First-principles data

MgScAlO4 (R3m), (11-20) surface, 6.5 Å film by HSE06 => calculated VBM–CBM gap 5.11 eV
NiPt3Si4 (P21/m), (010) slab, 3.5 Å thick film by PBEsol => calculated VBM–CBM gap 0.00 eV
Ni2CoSi6 (P-3m1), (10-10) slab, 13.2 Å thick film by r²SCAN => calculated VBM–CBM gap 0.00 eV
c-Si, (111) slab, 9.5-Å-thick slab passivated with hydrogen by LDA => calculated VBM–CBM gap 1.04 eV; vs experiment: bulk Si (diamond cubic, Fd-3m): band gap 1.1 eV